calcium metatantalate (P-31m) by HSE (remark: without LO-TO splitting) → highest Γ-point phonon frequency 777 cm^-1
MgHfH₄ (R-3m) by GGA-PBEsol → current spin polarization P (majority minus minority) 0.0 %
thorium(IV) phosphide (I-43d) by HSE → computed lowest direct bandgap 0.82 eV, ρ 8.49 g cm⁻³, decomposition energy (negative if stable) -102 meV atom⁻¹; vs experiment: band gap = 0.44 eV (experimental value quoted from Schoenes et al.), density = 8.56 g/cm³
LiGaN (P-3m1) by HSE → net spin moment 0.00 Bohr magnetons per atom